Simulation summary

| Crystal | Symmetry | System | Theory | Result | measured |
|---|---|---|---|---|---|
| CaN2 (calcium diazenide) | I4/mmm | - | PBEsol | formation energy -0.64 eV atom⁻¹ | - |
| BiAlS3 | Ama2 | - | r²SCAN+rVV10 | magnetic moment 0.00 Bohr magnetons per atom | - |
| W3Se2S4 | P-62m | - | r²SCAN+rVV10 | magnetic moment 0.00 Bohr magnetons per atom | - |
| RbLiCu2I4 | I222 | - | r²SCAN+rVV10 | crystal density 4.33 g/cm^3; formation energy with respect to competing phases 71 meV/atom; energy of cohesion 2.87 eV atom⁻¹ | - |
| LaI2 (lanthanum diiodide) | I4/mmm | - | r²SCAN+rVV10 | current spin polarisation (positive for majority spin) 0.0 %; √⟨v_F²⟩ 4.75 10⁵ m/s; minimum plasma frequency over all directions 0.65 eV; ρλ product 39.2 10⁻¹⁶ Ω m²; best-axis ρλ product 26.9 10⁻¹⁶ Ω m²; ρλ figure of merit along the least favorable axis 495.6 10⁻¹⁶ Ω m² | - |
| nitronium nitrate (dinitrogen pentoxide) | P6_3/mmc | - | r²SCAN+D4 | formation energy -0.15 eV atom⁻¹ | formation enthalpy = -43.1 kJ/mol, or -0.0638 eV/atom (solid, 298 K) |
| KCuTe2 (potassium copper telluride) | P4/nmm | - | r²SCAN | crystal density 5.02 g/cm^3; formation energy with respect to competing phases 16 meV/atom; energy of cohesion 2.89 eV atom⁻¹; DOS at E_F 0.40 per eV per atom | - |
| NbOsSb (niobium osmium antimonide) | F-43m | element: Sb | PBEsol, harmonic | lowest Γ-point optical phonon frequency (PBEsol, negative if imaginary) 189 1/cm; highest zone-centre vibrational frequency in PBEsol neglecting LO–TO splitting 199 1/cm; min ω_ph(q) over cell-doubling q (PBEsol, < 0 if imaginary) 95 1/cm; most negative phonon frequency (PBEsol, 0 if no imaginary modes) 0 1/cm; upper edge of the PBEsol phonon spectrum 258 1/cm; PBEsol mean phonon frequency ⟨ω⟩ 171 1/cm | - |
| YMgInTe3 | R3m | - | PBE | magnetic moment 0.00 Bohr magnetons per atom | - |
| NbCuBe4 | F-43m | - | r²SCAN | magnetic moment 0.00 Bohr magnetons per atom | - |
| In2TiO5 (indium titanate) | Imm2 | - | PBE | formation energy -2.07 eV atom⁻¹ | - |
| BaBeS2 (barium beryllium sulfide) | I-42d | - | r²SCAN | mean atomic volume 22.0 Å^3/atom | - |
| α-quartz germanium dioxide | - | - | HSE06 | calculated VBM–CBM gap 5.47 eV | band gap = 6.6 eV (hexagonal, quartz type) |
| ZrV2H3 (zirconium vanadium hydride) | R3m | - | r²SCAN | crystal density 5.70 g/cm^3; formation energy with respect to competing phases 71 meV/atom; energy of cohesion 4.01 eV atom⁻¹; DOS at E_F 0.40 per eV per atom | - |
| KHgAs | Cmcm | - | r²SCAN+rVV10 | formation energy -0.39 eV atom⁻¹ | - |
| KZr3AsS4 | Pmma | - | r²SCAN+rVV10 | crystal density 3.86 g/cm^3; formation energy with respect to competing phases 50 meV/atom; energy of cohesion 5.50 eV atom⁻¹; DOS at E_F 0.40 per eV per atom | - |
| HfMoTe (hafnium molybdenum telluride) | P4/nmm | - | r²SCAN | resistivity ρ at 300 K 69.5 μΩ·cm | - |
| Ca2PBr | R-3m | - | r²SCAN | crystal density 2.93 g/cm^3; formation energy with respect to competing phases -42 meV/atom | - |
| antiperovskite Sr3SbN | Pm-3m | - | HSE06 | calculated min. direct gap 0.96 eV; crystal density 4.77 g/cm^3; formation energy with respect to competing phases -117 meV/atom | optical gap = 1.15 eV (at an unstated temperature, by diffuse reflectance, on a powder) |
| SrCd4O5 | I4/m | - | r²SCAN | formation energy -1.60 eV atom⁻¹ | - |
| CaPdF4 (calcium palladium fluoride) | I4_1/a | - | r²SCAN | mean atomic volume 13.0 Å^3/atom | - |
| KPb2Br5 (potassium lead bromide) | I4/mcm | - | r²SCAN+rVV10 | lowest optical phonon frequency ω_opt(Γ) 33 1/cm; highest Γ-point phonon frequency including LO–TO splitting 155 1/cm; average polar-mode frequency ⟨ω⟩ 45 1/cm | - |
| PdAsH | Imma | - | PBEsol | formation energy -0.14 eV atom⁻¹ | - |
| K4Ta4Si3O18 | P-43m | - | DD-r²SCANH with spin-orbit coupling | difference between the lowest direct and fundamental band gaps (E_dir − E_g) in DD-r2SCANH 0.13 eV | - |